First-principles data

Within PET-OMAD-S (machine-learned potential), Al4Cu2NbTi (P-4m2, no. 115) is found to have a shear modulus (Hill average) of 54.26 GPa, a Young's modulus (Hill average) of 142.7 GPa, an elastic constant C11 of 178.2 GPa, an elastic constant C12 of 123.3 GPa, an elastic constant C13 of 81.63 GPa and an elastic constant C33 of 226.0 GPa.
Within SevenNet-l3i5 (machine-learned potential), Nb6InPt (Pm-3) (1 + 1 superlattice) is found to have a shear modulus (Hill average) of 46.27 GPa, a Young's modulus (Hill average) of 127.4 GPa, a highest zone-centre vibration of the computed cell of 204.8 cm⁻¹, a Poisson's ratio (Hill average) of 0.377, a longitudinal speed of sound in a polycrystal of 4.868 km/s and a transverse speed of sound in a polycrystal of 2.163 km/s.
NbScSi2 (Pmn2_1, no. 31) was studied in PET-OMAD-S (machine-learned potential), where its shear modulus (Hill average) equals 82.60 GPa, its Young's modulus (Hill average) equals 205.5 GPa and its highest zone-centre vibration of the computed cell equals 411.5 cm⁻¹.
CaLaPbSn5 (Pmmm) (2 + 2 superlattice) was studied in PET-OMat-S (machine-learned potential), where its shear modulus (Hill average) equals 18.43 GPa, its Young's modulus (Hill average) equals 48.82 GPa, its Poisson's ratio (Hill average) equals 0.325, its longitudinal speed of sound in a polycrystal equals 3.133 km/s, its transverse speed of sound in a polycrystal equals 1.596 km/s and its elastic Debye temperature equals 175.1 K.
Within DFT-LDA, aluminum antimonide (AlSb) is found to have a shear modulus (Hill average) of 32.24 GPa, a Young's modulus (Hill average) of 81.26 GPa, an elastic constant C11 of 86.82 GPa, an elastic constant C12 of 41.41 GPa and an elastic constant C44 of 40.77 GPa. In experiments on it, the shear modulus is 32.5 GPa (isotropic average), the Young's modulus is 83 GPa (polycrystal, 298 K), the C11 is 89.4 GPa (ZnS type, single crystal, adiabatic), the C12 is 44.2 GPa (single crystal, 298 K, adiabatic) and the C44 is 40.76 GPa.
half-Heusler NiTiSi was studied in PET-OMat-S (machine-learned potential), where its shear modulus (Hill average) equals 90.04 GPa, its Young's modulus (Hill average) equals 222.2 GPa, its elastic constant C11 equals 256.4 GPa, its elastic constant C12 equals 80.35 GPa, its elastic constant C44 equals 91.41 GPa and its Poisson's ratio (Hill average) equals 0.234.
GaAlCO (P3m1, no. 156) (3 + 3 superlattice) was studied in MACE-MPA-0 (machine-learned potential), where its shear modulus (Hill average) equals 59.88 GPa and its Young's modulus (Hill average) equals 155.0 GPa.
Co2AgZn (C2/m) was studied in PET-OMat-S (machine-learned potential), where its shear modulus (Hill average) equals 42.30 GPa, its Young's modulus (Hill average) equals 114.5 GPa and its highest zone-centre vibration of the computed cell equals 240.9 cm⁻¹.
Within PET-OMat-S (machine-learned potential), GaInMn6C2 (R-3m, no. 166) (2 + 2 superlattice) is found to have a shear modulus (Hill average) of 67.15 GPa, a Young's modulus (Hill average) of 171.9 GPa, a Poisson's ratio (Hill average) of 0.280, a longitudinal speed of sound in a polycrystal of 5.327 km/s, a transverse speed of sound in a polycrystal of 2.945 km/s and an elastic Debye temperature of 432.2 K.
Within PET-OMat-S (machine-learned potential), Zn4SeSTe2 (P3m1, no. 156) (1 + 1 superlattice) is found to have a shear modulus (Hill average) of 22.46 GPa, a Young's modulus (Hill average) of 58.71 GPa, an elastic constant C11 of 82.79 GPa, an elastic constant C12 of 40.02 GPa, an elastic constant C13 of 27.54 GPa and an elastic constant C33 of 100.4 GPa.
Within PET-OMat-S (machine-learned potential), Zr3CN (R-3, no. 148) is found to have a shear modulus (Hill average) of 94.99 GPa, a Young's modulus (Hill average) of 241.7 GPa, an elastic constant C11 of 298.7 GPa, an elastic constant C12 of 117.3 GPa, an elastic constant C13 of 109.2 GPa and an elastic constant C33 of 324.2 GPa.
Within PET-MAD-S 1.6 (machine-learned potential), PbSi2Ge3 (Imm2) is found to have a shear modulus (Hill average) of 35.70 GPa, a Young's modulus (Hill average) of 90.19 GPa, a highest zone-centre vibration of the computed cell of 390.2 cm⁻¹, a Poisson's ratio (Hill average) of 0.263, a longitudinal speed of sound in a polycrystal of 4.505 km/s and a transverse speed of sound in a polycrystal of 2.554 km/s.
Ni2SnBi (P-6m2) (1 + 1 superlattice) was studied in MACE-MPA-0 (machine-learned potential), where its shear modulus (Hill average) equals 42.15 GPa, its Young's modulus (Hill average) equals 109.2 GPa, its highest zone-centre vibration of the computed cell equals 207.2 cm⁻¹, its Poisson's ratio (Hill average) equals 0.295, its longitudinal speed of sound in a polycrystal equals 3.837 km/s and its transverse speed of sound in a polycrystal equals 2.069 km/s.
Within MEAM (force field), CoFe2Ni (P-6m2, no. 187) is found to have a shear modulus (Hill average) of 70.11 GPa, a Young's modulus (Hill average) of 187.7 GPa, an elastic constant C11 of 291.3 GPa, an elastic constant C12 of 155.8 GPa, an elastic constant C13 of 127.0 GPa and an elastic constant C33 of 341.0 GPa.
Within MACE-MPA-0 (machine-learned potential), Zn4Ni3Mn (P4/mmm, no. 123) is found to have a shear modulus (Hill average) of 55.79 GPa, a Young's modulus (Hill average) of 146.6 GPa, an elastic constant C11 of 206.3 GPa, an elastic constant C12 of 63.02 GPa, an elastic constant C13 of 122.5 GPa and an elastic constant C33 of 150.5 GPa.
Within PET-OMat-S (machine-learned potential), NbW2CrAsP (Pm) (2 + 2 superlattice) is found to have a shear modulus (Hill average) of 111.8 GPa and a Young's modulus (Hill average) of 275.9 GPa.